Simulation summary

Task: estimate the PET-MAD-S 1.6 (machine-learned potential) result for pre-perovskite lead titanate ((001) biaxial strain, ε = +0.75%).
Answer: E_strain 0.467 meV/atom and mean biaxial stress (tension positive) 0.672 GPa

Task: estimate the rigid-ion Morse (force field) result for Ba3Zr2TiO9 (P4/mmm, tetragonal) (-0.5% uniaxial deformation along [110]).
Answer: atomic volume 14.1 Å3/atom

Q: What does PBEsol give for face-centered cubic platinum?
A: The atomic volume is 15.0 Å3/atom.
Measurements on it find a volume of 15.08 Å³/atom (diffraction).

Q: What does PBE0@PBE give for C5SnN8 (I-4, tetragonal)?
A: The computed E_g^dir is 2.922 eV.

Q: What does PBEsol give for Nb2W3C2N3 (Pm, monoclinic) ((010) biaxial strain, ε = +2%)?
A: The computed E_g is 0.00 eV.

Task: estimate the RPBE result for a free-standing 2D crystal of PbSnS2 (remark: doubtful).
Answer: ionisation energy 4.81 eV

Q: What does PBE give for Y3Sc3InN7 (R3m) (+1.5% uniaxial strain along [0001])?
A: The atomic volume is 13.2 Å3/atom.

Task: estimate the HSE06 result for cubic SrTiO3 (Pm-3m) (+4.5% biaxial strain in the (001) plane).
Answer: computed E_g^dir 3.516 eV
In the lab, unstrained SrTiO3 (Pm-3m) shows a smallest direct gap of 3.74 eV (photoelectrolysis quantum efficiency).

Task: estimate the r²SCAN result for face-centered cubic nickel.
Answer: bulk modulus B_0 220 GPa
When Ni (Fm-3m) is measured, the bulk modulus is 177.3 GPa (293 K, unmagnetised, soft).

Task: estimate the PBE result for TaGa (P4/mmm, tetragonal).
Answer: near-Fermi-level density of states (DOS, window half-width ≈ 0.2 eV) 0.423 states/eV per atom and average v_F 6.254 10⁵ m/s

Task: estimate the PBE result for Sr2HfSnO6 (P4/mcc).
Answer: electron effective mass m* 0.46 m₀

Q: What does HSE06 give for ordered In0.5Ga0.5P0.5As0.5 (R3m, rhombohedral)?
A: The computed E_g^dir is 1.146 eV.

Q: What does PET-OMat-S (machine-learned potential) give for ordered In0.25Ga0.25Al0.5Sb (Cm, monoclinic)?
A: The enthalpy of formation is -0.13 eV/atom.

Task: estimate the PBE result for NbAlN2 (P-3m1, trigonal) (remark: without LO-TO splitting).
Answer: ω_max(Γ) 687 cm-1

Q: What does r²SCAN give for ordered Cd0.75Zn0.25S (P-43m, cubic)?
A: The Poisson's ratio (Voigt–Reuss–Hill average) is 0.356, the speed of sound (longitudinal, polycrystalline) is 4.475 km/s, the transverse sound velocity v_t of the polycrystalline aggregate is 2.117 km/s and the Debye temperature (elastic) is 246.8 K.

Q: What does SevenNet-0 (machine-learned potential) give for FeI3O9 (P63) (+2.4% uniaxial strain along [0001]) (remark: not the ground state)?
A: The E_strain is 0.599 meV/atom and the σ_uniaxial (tensile > 0) is 0.466 GPa.

Q: What does PBE+D3(BJ) give for α-quartz SiO2 (P3121) (+2% biaxial strain in the (0001) plane)?
A: The atomic volume is 13.1 Å3/atom.
Experimentally, unstrained SiO2 (P3221) has a volume of 12.57 Å³/atom (diffraction).

Task: estimate the r²SCAN result for ordered GaP0.25As0.75 (P3m1, trigonal).
Answer: computed E_g^dir 0.920 eV
As measured, GaP0.25As0.75 (alloy, F-43m) has a band gap of 1.72 eV (film, photoluminescence).

Q: What does HSE06@PBE give for ordered Mg0.5Zn0.5O (R-3m, rhombohedral)?
A: The computed E_g is 4.81 eV.
In the lab, Mg0.5Zn0.5O (alloy, P63mc) shows a band gap of 4.5 eV (film).

Q: What does PBE+U give for PbFeF4 (I4/mcm)?
A: The atomic volume is 15.9 Å3/atom.

Task: estimate the SCAN result for a free-standing 2D crystal of gold(I) chloride (AuCl) (in-plane ε_xx = ε_yy = +1%).
Answer: hole effective mass (harmonic mean over directions) 0.493 m₀

Task: estimate the HSE06@PBE result for ordered K0.5Na0.5H2N (Pm, monoclinic) (at p = 4.5 GPa).
Answer: computed E_g 3.59 eV

Q: What does PET-MAD-S 1.6 (machine-learned potential) give for rock-salt rubidium hydride (ε_biax = +1.5% in the (001) plane, all other strains zero)?
A: The lowest optical phonon frequency at Γ (imaginary shown as negative) is 402.1 cm-1.

Task: estimate the HSE06@PBE result for In2AlP2Sb (I-4m2, tetragonal) ((001) biaxial strain, ε = +1.5%).
Answer: computed E_g 0.87 eV

Task: estimate the PET-MAD-S 1.6+D3(BJ) (machine-learned potential) result for GeSSe (P3m1, trigonal) (+1% uniaxial deformation along [1-100]).
Answer: lowest optical phonon frequency at Γ (imaginary shown as negative) 136.3 cm-1

Q: What does PBE give for Ba2LaIrO6 (R-3) (-1.2% biaxial strain in the (0001) plane)?
A: The ε_⊥ (normal to the (0001) plane) is 1.718 %.

Task: estimate the PBE result for Ca2MgPdHg (Imm2, orthorhombic).
Answer: atomic volume 25.6 Å3/atom

Task: estimate the PBEsol result for Ti5Mo2C3N4 (Cm, monoclinic) ((001) biaxial strain, ε = -3%).
Answer: atomic volume 9.3 Å3/atom

Task: estimate the r2SCAN+rVV10 result for ordered CdTe0.5Se0.5 (P4mm, tetragonal) (remark: doubtful).
Answer: near-Fermi-level density of states (DOS, window half-width ≈ 0.4 eV) 0.200 states/eV per atom

Task: estimate the SCAN result for κ-alumina.
Answer: computed E_g 5.95 eV
Measurements on Al2O3 (phase not stated) find a band gap of 8.85 eV (perpendicular orientation).

Q: What does LDA give for TiSi2C3 (I-4m2, tetragonal) ((001) biaxial strain, ε = -2%)?
A: The E_strain is 10.47 meV/atom and the mean biaxial stress (tension positive) is -7.502 GPa.

Q: What does SevenNet-l3i5+D3(BJ) (machine-learned potential) give for Cs2CdZnO3 (Pc, monoclinic)?
A: The VRH shear modulus G is 23.09 GPa and the Hill Young's modulus E_H is 61.38 GPa.